Calculated properties

compound & symmetry & case & functional & remark & magnetic moment [μ_B/atom] & experiment \\
\hline
TaMn4Al3(1 1 0) surface & P4/mmm, no. 123 & 10.6-Å-thick slab & HSE06 hybrid DFT & - & 1.62 & - \\
cubic V4GaSe8 & - & - & HSE06 hybrid DFT & - & 0.38 & V4GaSe8 (rhombohedral distorted lacunar spinel, R3m): saturation moment per atom = 0.06538 μB (1.8 K, SQUID magnetometry) \\
Co2B & I4/mmm, no. 139 & - & r²SCAN+rVV10 & - & 0.69 & Co2B (I4/mcm): saturation moment per atom = 0.5222 μB (single crystal, easy-axis spontaneous magnetization from Arrott-Belov plots) \\
TlMnAsI6(11-20) surface & P312, no. 149 & 7.3-Å-thick slab & DFT (PBEsol) & - & 0.56 & - \\
LaCoGeN(1 0 0) surface & P4/nmm, no. 129 & 3.8-Å-thick slab & HSE06 hybrid DFT & - & 0.44 & - \\
VSiSb & P4/nmm & (100) surface, 5.3 Å film & r²SCAN+rVV10 & - & 0.45 & - \\
IrCoPtAl & P4mm, no. 99 & - & SCAN+rVV10 & - & 0.63 & - \\
Co2Cu5 & Immm & (100) surface, 4.9 Å film & r²SCAN+rVV10 & doubtful: the run may have ended in a false, metastable or unconverged electronic or spin state & 0.55 & - \\
CoAg2Cu3 & P-3m1, no. 164 & - & HSE06 hybrid DFT & doubtful: the cells may be in different spin or electronic states, so their differences needn't come from the stated change & 0.32 & - \\
TaCo3 & P63/mmc & (0001) surface, 6.2 Å film & HSE06 hybrid DFT & - & 0.60 & - \\
PbMn2Cl6(10-11) surface & P-31m, no. 162 & 12.4-Å-thick slab & HSE12s & - & 1.11 & - \\
Ni4ZnO5 & Immm, no. 71 & - & DFT (PBEsol) & not the ground state & 0.59 & - \\
CuRuBr6 & C2/m, no. 12 & two-dimensional crystal, N = 2 layers & r²SCAN+D3(BJ) & doubtful & 0.38 & - \\
Fe8Co & I4/mmm, no. 139 & - & DFT (PBEsol) & - & 2.23 & - \\
FeBi2SnO6(0 1 0) surface & P21/c, no. 14 & 12.0-Å-thick slab & DFT (PBEsol) & - & 0.40 & - \\
Ba2UCoO6 & Fm-3m, no. 225 & - & PBEsol+SOC & - & 0.30 & - \\